| crystal | space group | system | observed | theory | remark | result |
|---|---|---|---|---|---|---|
| trigonal Ga2 La1 Si2 | P-3m1, #164 | - | - | r2SCAN+rVV10 | - | density of states within about 0.2 eV of the Fermi energy 0.381 states/eV per atom |
| V3As | Pm-3n | on the lattice of V3P | - | DFT-LDA | doubtful: the average over energy may be far from the value at the Fermi level itself, and can even change the other way | density of states within about 0.2 eV of the Fermi energy 0.617 states/eV per atom |
| hexagonal pentacopper silicide | P-62m, #189 | ε_[11-20] = -1%, uniaxial | - | HSE06 hybrid DFT | - | density of states within about 0.2 eV of the Fermi energy 0.244 states/eV per atom; strain-induced change in total energy 0.484 meV/atom; applied uniaxial stress (σ > 0 for tension) -0.434 GPa |
| WTaRuNi | Pmmm | on the lattice of WMoRuNi | - | WC | - | density of states within about 0.2 eV of the Fermi energy 0.689 states/eV per atom; average vF 5.164 10⁵ m/s; largest local magnetic moment (spin contribution) 0.000 Bohr magnetons |
| trigonal Al2 Mg1 Si2 | P-3m1, #164 | - | - | DFT-LDA | - | density of states within about 0.2 eV of the Fermi energy 0.193 states/eV per atom |
| cubic Fe4 Sc1 Ti1 | F-43m, #216 | - | - | BEEF-vdW | doubtful | density of states within about 0.2 eV of the Fermi energy 0.702 states/eV per atom; near-EF spin polarization 8.86 %; largest local magnetic moment (spin contribution) 2.000 Bohr magnetons |
| rhombohedral Hf2 Pt1 W3 | R-3m, #166 | - | - | mBEEF | - | density of states within about 0.2 eV of the Fermi energy 0.793 states/eV per atom |
| tetragonal Al3 Ir1 Ni1 Ru1 | P4mm, #99 | - | - | HSE06 hybrid DFT | - | density of states within about 0.2 eV of the Fermi energy 0.189 states/eV per atom |
| trigonal S2 Se2 Ti1 W1 | P3m1, #156 | - | - | r2SCAN+D3(BJ) | - | density of states within about 0.2 eV of the Fermi energy 0.264 states/eV per atom |
| rhombohedral Al3 Ta2 W1 | R-3m, #166 | - | - | DFT-LDA | - | density of states within about 0.2 eV of the Fermi energy 0.640 states/eV per atom |
| monoclinic Ag1 Al4 Mg1 | C2/m, #12 | +1.6% equibiaxial strain in (001) | - | vdW-DF | - | density of states within about 0.2 eV of the Fermi energy 0.390 states/eV per atom; mean in-plane stress σ∥ (positive = tensile) 0.682 GPa |
| rhombohedral Ni1 Pt1 | R-3m, #166 | +1% equibiaxial strain in (11-20) | unstrained Ni0.5Pt0.5 (alloy, Fm-3m): ordered moment = 0.28 μB (for Ni, magnetic diffuse neutron scattering) | GGA-PBEsol | - | density of states within about 0.2 eV of the Fermi energy 1.493 states/eV per atom; average vF 3.314 10⁵ m/s; near-EF spin polarization -65.22 %; largest local magnetic moment (spin contribution) 0.775 Bohr magnetons; strain-induced change in total energy 3.572 meV/atom; mean in-plane stress σ∥ (positive = tensile) 4.305 GPa |
| monoclinic Ru3 W5 | Pm, #6 | - | - | PBEsol+SOC | - | density of states within about 0.2 eV of the Fermi energy 0.854 states/eV per atom |
| trigonal Al3 Pt2 | P-3m1, #164 | - | - | HSE06 hybrid DFT | - | density of states within about 0.2 eV of the Fermi energy 0.152 states/eV per atom |
| orthorhombic As2 La3 P1 | Immm, #71 | - | - | rev-vdW-DF2 | - | density of states within about 0.2 eV of the Fermi energy 0.111 states/eV per atom |
| WRuCu2 | I-4m2 | - | - | HSE12s | - | density of states within about 0.2 eV of the Fermi energy 0.324 states/eV per atom; average vF 3.932 10⁵ m/s |
| tetragonal Al1 Y2 Zn1 | P4/mmm, #123 | - | - | GGA-PBEsol | - | density of states within about 0.2 eV of the Fermi energy 0.604 states/eV per atom; average vF 3.355 10⁵ m/s; Voigt–Reuss–Hill shear modulus 41.14 GPa; E_Hill 102.7 GPa; elastic stiffness constant C11 97.43 GPa; elastic stiffness constant C12 49.22 GPa |
| trigonal Re1 S3 Te1 W1 | P3m1, #156 | - | - | r2SCAN+D3(BJ) | - | density of states within about 0.2 eV of the Fermi energy 0.382 states/eV per atom |
| tetragonal Cu1 Y1 Zr2 | P4mm, #99 | - | - | MS-PBEl | - | density of states within about 0.2 eV of the Fermi energy 1.028 states/eV per atom; average vF 2.316 10⁵ m/s |
| trigonal C3 Mo1 Nb2 Ta3 | P3m1, #156 | - | - | DFT-LDA | doubtful | density of states within about 0.2 eV of the Fermi energy 0.361 states/eV per atom |
| orthorhombic Al2 As3 B3 Sb2 | Imm2, #44 | pressure: 4 GPa | - | optB88-vdW | - | density of states within about 0.2 eV of the Fermi energy 0.092 states/eV per atom |
| PdPtNi2GeSi | P4mm | - | - | SG4 | - | density of states within about 0.2 eV of the Fermi energy 0.174 states/eV per atom; Voigt–Reuss–Hill shear modulus 67.67 GPa; E_Hill 183.5 GPa; elastic stiffness constant C11 265.5 GPa; elastic stiffness constant C12 190.9 GPa; elastic stiffness constant C13 161.3 GPa |
| tetragonal Mo5 Pt2 Ti1 | P-4m2, #115 | - | - | DFT-LDA | - | density of states within about 0.2 eV of the Fermi energy 1.119 states/eV per atom |
| monoclinic B3 Ga1 In1 Sb5 | Cm, #8 | - | - | r2SCAN+SOC | - | density of states within about 0.2 eV of the Fermi energy 0.037 states/eV per atom |
| hexagonal Ge1 Nb1 Ti1 | P-62m, #189 | - | - | SOGGA | - | density of states within about 0.2 eV of the Fermi energy 0.742 states/eV per atom |
| trigonal Hg2 Mg1 O3 | P-3m1, #164 | cell parameters taken from MgCd2O3 | - | r2SCAN meta-GGA | - | density of states within about 0.2 eV of the Fermi energy 0.175 states/eV per atom |
| tetragonal Al1 Mg2 Rh4 Si1 | P4/mmm, #123 | - | - | r2SCAN+rVV10 | - | density of states within about 0.2 eV of the Fermi energy 0.170 states/eV per atom |
| tetragonal Cd1 Pt1 W1 | P4/nmm, #129 | +1.5% equibiaxial strain in (001) | - | LDA (VWN) | - | density of states within about 0.2 eV of the Fermi energy 0.503 states/eV per atom |
| orthorhombic cobalt monophosphide | Pnma, #62 | - | - | WC | - | density of states within about 0.2 eV of the Fermi energy 0.539 states/eV per atom |
| hexagonal As1 C1 Hf2 | P63/mmc, #194 | - | - | BEEF-vdW | - | density of states within about 0.2 eV of the Fermi energy 0.540 states/eV per atom |
| cubic Al1 N1 Y3 | Pm-3m, #221 | -0.8% equibiaxial strain in (111) | - | GGA-PBEsol | - | density of states within about 0.2 eV of the Fermi energy 0.376 states/eV per atom; direction-averaged Drude plasma frequency 3.250 eV; intraband plasma energy for polarisation parallel to the basal plane 3.255 eV; ħω_p,c 3.241 eV; direction-averaged ρλ 22.03 10⁻¹⁶ Ω m²; product of resistivity and electron mean free path in the ab plane 22.02 10⁻¹⁶ Ω m² |
| monoclinic Hf2 S2 Se4 V1 | C2, #5 | - | - | BEEF-vdW | - | density of states within about 0.2 eV of the Fermi energy 0.402 states/eV per atom; near-EF spin polarization 89.60 %; largest local magnetic moment (spin contribution) 1.280 Bohr magnetons |